[r²SCAN] LaLuTaNbO8 (space group #3), +2% biaxial strain in the (010) plane: mean atomic volume = 13.1 Å^3/atom
[LDA] In2GaP3 (space group Imm2): computed electronic band gap = 0.70 eV
[LDA] ZrTaSiGe (space group #25): density = 9.265 g/cm3, average nearest-neighbour interatomic distance = 2.626 Å, lattice parameter a = 3.733 Å, lattice parameter b = 7.412 Å, lattice constant c = 4.831 Å, ⟨d⟩ from the Ta site to its 10 NNs = 2.819 Å
[PBE] InBi (indium bismuthide) (space group #129): lattice parameter a = 4.961 Å, lattice constant c = 5.087 Å, density = 8.589 g/cm3, average nearest-neighbour interatomic distance = 3.158 Å, minimum distance from Bi to any other atom = 3.158 Å; vs measured: a = 4.991, c = 4.776 Å (single crystal, single-crystal X-ray diffraction)